Simulation summary

| Compound | Symmetry | measured | Method | Remark | Formation energy [eV/atom] |
|---|---|---|---|---|---|
| Au2AgSn | P-6m2 | - | MACE-MPA-0 (machine-learned potential) | - | -0.03 |
| sperrylite (platinum diarsenide) | - | formation enthalpy = -176 kJ/mol (give or take 0.051, at 298 K, from decomposition pressures by torsion effusion) | PET-OMat-S (machine-learned potential) | - | -0.52 |
| Zn3S2Se | R3 | - | PBE+D2 | doubtful: it includes the strain energy of another functional's geometry | -0.77 |
| Ni3Ag3Sn2 | P-4m2 | - | SevenNet-l3i5 (machine-learned potential) | doubtful: it relaxed to a cell whose proportions differ from the given one's by over 8% | -0.04 |
| TiNbO4 | Cmmm | - | vdW-DF | doubtful: it includes the strain energy of another functional's geometry | -2.96 |
| Hf2ZrPtS8 | P-1 | - | PET-OMat-S+D3(BJ) (machine-learned potential) | - | -1.32 |
| Al2InGaTeSe3 | Cm | - | PBE+D3(BJ) | - | -0.52 |
| TiHfCN | P4/mmm | - | DFT (LDA) | doubtful: it includes the strain energy of another functional's geometry | -1.68 |
| Al3InSb2Bi2 | Fmm2 | - | MACE-MPA-0 (machine-learned potential) | doubtful: it includes the strain energy of another functional's geometry | 0.08 |
| Be3ZnSSe3 | R3m | - | r2SCAN+rVV10 | - | -0.96 |
| CdTl2In2As4Se | R3m | - | DFT (r2SCAN) | doubtful: it includes the strain energy of another functional's geometry | -0.26 |
| In2GaN3 | P3m1 | - | DFT (r2SCAN) | - | -0.20 |